Calculated properties

Crystal; Space group; Case; Method; Remark; Result; measured
MgHgSe₂; No. 160; -; PBEsol; -; "lowest zone-centre optic mode frequency (negative when imaginary) 31.51 cm⁻¹; lattice thermal conductivity κ_⊥ (normal to c) at 300 K 2.687 W m⁻¹ K⁻¹"; -
MoPdNi₂Ge₂; No. 99; under uniaxial strain of -1.5% in the [001] direction; TASK; -; N(E) within ~0.2 eV of E_F 0.754 states/eV per atom; -
CaCdSe₂; No. 166; -; MGGAC; -; calculated energy band gap 3.06 eV; -
Ta3B4; Immm; -; PET-OMat-S (machine-learned potential); -; E_form -0.77 eV atom⁻¹; -
magnesium oxide (MgO); -; under uniaxial strain of +2% in the [001] direction; HSE06; -; calculated energy band gap 6.43 eV; unstrained MgO (rocksalt, Fm-3m): band gap = 7.5 eV (direct)
carbon dioxide (CO₂); No. 205; 6 GPa; r2SCAN+D3(BJ); -; V/N 10.9 Å³ per atom; CO2 (Pa-3) at ambient pressure: volume = 14.82 Å³/atom (150 K, diffraction)
Ir5Rh; P4/mmm; -; PBEsol; -; room-temperature resistivity 5.1 micro-ohm cm; -
HgAl₂; No. 225; -; vdW-DF; -; "N(E) within ~0.2 eV of E_F 0.300 states/eV per atom; average Fermi velocity 11.09 10⁵ m/s"; -
BaSn₂I₆; No. 166; -; r2SCAN+rVV10; -; CBM effective mass 0.38 m_e; -
K₂SnBrI₃; No. 71; -; r2SCAN; -; lowest zone-centre optic mode frequency (negative when imaginary) -44.86 cm⁻¹; -
IrIn₆; No. 123; 3 GPa; PBEsol; without LO-TO splitting; ω_max(Γ) 173 cm⁻¹; -
Ir₅Ru₃; No. 123; -; PBEsol; -; "elastic modulus C44 290.1 GPa; Poisson's ratio from the Hill-averaged bulk and shear moduli 0.227; longitudinal sound speed in the polycrystalline material 6.092 km/s; isotropic aggregate V_S 3.620 km/s; Θ_D (elastic) 497.9 K"; -